Crystal, Symmetry, Case, Method, Result, observed
hexagonal Hf6NiTe2, P-62m, -, r²SCAN, total magnetic moment per atom 0.0 μB/atom, -
periclase (magnesium monoxide), -, -, r2SCAN+rVV10, bulk modulus B 170 GPa, "bulk modulus 160 GPa (NaCl-type cubic, powder, 300 K, synchrotron XRD in diamond-anvil cell)"
irarsite (IrAsS), P2_13, carriers: electrons, "HSE06 with spin-orbit coupling where it matters, at 300 K", electron density-of-states effective mass (HSE06) 0.60 m_0, -
monoclinic stannic selenate (Sn(SeO4)2), C2/c, "temperature: 300, mass of: Se, mass: 32.1", "Boltzmann equation in r2SCAN+rVV10, with Se's mass set to 32.1", "share of κ_lat due to interband phonon tunnelling at 300 K (r2SCAN, Boltzmann equation, mass substitution on one element) 9.85 %; r2SCAN BTE 4ph share of heat-carrying phonon scattering at T = 300 K with mass substitution on one element 15.9 %; phonon MFP at 50% κ_L accumulation at 300 K from the r2SCAN BTE with the atomic mass of one element modified 21.0 nm; κ_ph,a (300 K, r2SCAN BTE, modified mass for one atomic species) 2.30 W/m·K; b-axis lattice thermal conductivity at 300 K (BTE, r2SCAN) with the atomic mass of one element changed 1.27 W/m·K; lattice thermal conductivity along the c axis at 300 K (BTE, r2SCAN, one element's mass modified) 3.64 W/m·K", -
tetragonal Nb2Ru5SiB2, P4/mbm, -, r²SCAN, shear modulus 163 GPa; E-modulus 413 GPa, -
cubic KMgBO3, P2_13, -, r²SCAN, ρ_calc 2.57 g/cm³; E_compound − E_competing phases 1 meV atom⁻¹; atomization energy per atom 5.51 eV/atom, "density 2.543 g/cm³ (powder, X-ray density, X-ray diffraction)"
YScO2, R-3m, -, r²SCAN, shear modulus 57 GPa; E-modulus 148 GPa, -
(1 1 6) tetragonal ScMg2Zn surface, I4/mmm, -, r²SCAN, vacuum work function 3.7 eV, -
ScHf2Sb, I-4, -, r²SCAN, total magnetic moment per atom 0.0 μB/atom, -
Hf2Pd3Au, P4mm, no spin, r²SCAN, bulk modulus B 175 GPa, -
Ti2InN MAX phase, -, -, "r2SCAN+rVV10, from the optical spectrum", ħω_p (Drude) 3.41 eV, -
orthorhombic Ca3Bi2O, Cmcm, -, "r2SCAN+rVV10, from the optical spectrum", ħω_p (Drude) 4.99 eV, -
orthorhombic TbNiIn2, Cmcm, -, r2SCAN+rVV10, bulk modulus B 94 GPa, -
Li2Ti3O7, P21/m, -, HSE, calculated band gap 4.8 eV, -
hexagonal Nd2NCl, P6_3/mmc, -, "phonons alone in r2SCAN, at 300 K", electron mean free path at 300 K 12.6 nm, -
(01-15) rhombohedral Zr3TiN4 surface, R-3m, -, GGA-PBEsol, surface energy γ 2.0 J m⁻², -